DFT results

Q: What does DFT-PBEsol give for HfBi2 (P4/nmm)?
A: The mean atomic volume is 26.3 Å^3/atom.

Q: What does PET-OMat-S (machine-learned potential) give for Mg4ZrZn5 (P4/mmm)?
A: The mean atomic volume is 18.0 Å^3/atom.

Task: estimate the DFT-r2SCAN result for GeSiC (I4_1md).
Answer: mean atomic volume 14.1 Å^3/atom

Q: What does SevenNet-l3i5 (machine-learned potential) give for Ba5Sr4Mg (P4/mmm)?
A: The mean atomic volume is 57.4 Å^3/atom.

Q: What does DFT-r2SCAN give for CsNaHgTe2 (I-4m2)?
A: The mean atomic volume is 36.6 Å^3/atom.

Task: estimate the PET-OMAD-S (machine-learned potential) result for Zr2Pt2GaSb (I-42d).
Answer: mean atomic volume 20.3 Å^3/atom

Q: What does DFT-PBEsol give for PdNiSn4 (P4/mmm)?
A: The mean atomic volume is 21.1 Å^3/atom.

Q: What does DFT-r2SCAN give for Zr3VCo2 (Fmm2)?
A: The mean atomic volume is 16.7 Å^3/atom.

Q: What does r2SCAN+D4 give for CsI2Br (Pnma)?
A: The mean atomic volume is 44.1 Å^3/atom.

Experimentally, Bi2Se3 (Pnma) has a volume of 28.11 Å³/atom (diffraction).
Q: What does DFT-HSE06 give for guanajuatite (Bi2Se3)?
A: The mean atomic volume is 29.9 Å^3/atom.

Q: What does DFT-r2SCAN give for Co2In2SnBi (Cm)?
A: The mean atomic volume is 20.2 Å^3/atom.

Q: What does DFT-PBEsol give for V12AsP3 (Fm-3)?
A: The mean atomic volume is 12.1 Å^3/atom.